First-principles data

Within DFT (PBE), a neutral vacant gallium site (site 2 of 2) in InGaN2 [P3m1] (32-atom cell) is found to have a mean radial shift ⟨Δr⟩ of the defect's first neighbours (negative if inward) of 0.276 Å and a maximum change in position of a host atom of 0.283 Å. Within HSE06@PBE, a neutral silicon interstitial in HfSi3O8 [C2] (24-atom cell) is found to have a calculated energy separation between the highest filled and lowest empty states of 3.330 eV. Within rev-vdW-DF2, Sb substituting for S in In4Te2SeS [P3m1] (1 in 4) (remark: doubtful: the moment doesn't fit the electron count, so bands are partly filled on this k-mesh) is found to have a calculated energy separation between the highest filled and lowest empty states of 0.000 eV. Within DFT (PBEsol), As substituting for Ge (next to 2 Ge and 2 Sn) in SnGe5 [Imm2] (under +1.6% of biaxial strain in the (100) plane ({110} on the underlying cubic axes), 20% As) is found to have a length of lattice vector a of 4.098 Å, a length of lattice vector b of 12.55 Å, a length of lattice vector c of 5.927 Å, a mean distance between the dopant and its 4 nearest neighbours of 2.608 Å and a ΔV_atom/V_atom of 0.374 %. the SC16 GaAs (110) surface (12.2 Å film) was studied in DFT (PBEsol) (remark: doubtful: it includes the strain energy of another functional's geometry), where its surface energy equals 0.72 J/m². Experimentally, GaAs (F-43m) has a surface energy of 0.73 J/m² (single crystal, (110) face, indentation bend fracture). Within HSE06@PBE, the (11-20) surface of InAl2Sb3 [P3m1] (4.5 Å film) is found to have a calculated direct band gap of 1.937 eV. Cd8SSe4Te3 [P3m1] was studied in PBE+D3(BJ), where its calculated energy separation between the highest filled and lowest empty states equals 0.076 eV. Sulfur-site phosphorus in a sheet of WS2 (1 in 24) was studied in DFT (PBEsol), where its calculated largest gap near EF equals 1.683 eV and its calculated energy separation between the highest filled and lowest empty states equals 0.000 eV. Within DFT-LDA, the GeSiO4 (010) surface [Cmmm] (6.2 Å film) (remark: doubtful: it includes the strain energy of another functional's geometry) is found to have a surface energy of 1.20 J/m². A 2D sheet of In2SeS [R3m] (2 layers) was studied in BLYP+D3 (remark: doubtful), where its EA equals 4.86 eV. Within revPBE+D3, a sheet of Bi4SeS5 [Pm] (1 layer) (remark: doubtful: it includes the strain energy of another functional's geometry) is found to have a ΔEf of -0.37 eV/atom. Within DFT (PBE), the PtPd2Ni3Si3 (010) surface [Amm2] (10.6 Å film) is found to have a surface energy of 1.65 J/m². Within DFT (PBE), a neutral selenium antisite on the sulfur site in WMoS2Se2 [P-6m2] (24-atom cell, from the pure elements) (remark: doubtful: it includes the strain energy of another functional's geometry) is found to have an E_form of 0.41 eV. A 2D sheet of HfSn2S5Se [Cm] (1 layer) was studied in rev-vdW-DF2, where its EA equals 5.87 eV. Within DFT (PBE), the AgFeAs (001) surface [P4/nmm] (18.3 Å film) (remark: doubtful) is found to have a surface energy of 0.68 J/m². Within DFT (PBE), the Ti2MoSi6 (001) surface [C222] (6.5 Å film) is found to have a calculated VBM–CBM gap of 0.00 eV. Within DFT (r2SCAN), a sheet of Ta4MoS10 [Cm] (1 layer) is found to have a WF of 5.99 eV. TiNbO4 [I-4m2] was studied in SevenNet-l3i5 (machine-learned potential), where its mean atomic volume equals 12.7 Å3/atom. Rb4B4Se5S7 [P1] was studied in PET-MAD-S 1.6+D3(BJ) (machine-learned potential), where its mean atomic volume equals 23.9 Å3/atom. Within DFT (PBEsol), a (0001) slab of RuIr (about 9 Å thick ({0001} on the underlying hexagonal axes), with Ag for the outermost Ir) is found to have a calculated VBM–CBM gap of 0.00 eV. GaAlAsSb [P3m1] was studied in MACE-MPA-0 (machine-learned potential), where its C44 equals 23.50 GPa, its Voigt-Reuss-Hill Poisson ratio ν_VRH equals 0.292, its calculated Vickers hardness (empirical relation) equals 4.071 GPa, its aggregate compressional wave velocity VP equals 4.480 km s⁻¹, its transverse elastic wave velocity in the polycrystal equals 2.426 km s⁻¹ and its ΘD (elastic) equals 270.0 K. Within DFT (PBE), MoPt2-type VNi2 is found to have a length of lattice vector a of 2.532 Å, a length of lattice vector b of 3.564 Å, a length of lattice vector c of 7.613 Å, a ρ_calc of 8.136 g/cm³, a mean distance to the closest neighbouring atom of 2.524 Å and a shortest interatomic distance d_min of 2.521 Å. When VNi2 (Immm) is measured, a = 2.559, b = 3.549, c = 7.641 Å (diffraction, on the paper's own axes). Within hybrid DFT (HSE06), a 2D sheet of BiSbSeTe2 is found to have an EA of 4.29 eV. A 2D sheet of PbTe was studied in PBE0@PBE, where its EA equals 2.79 eV.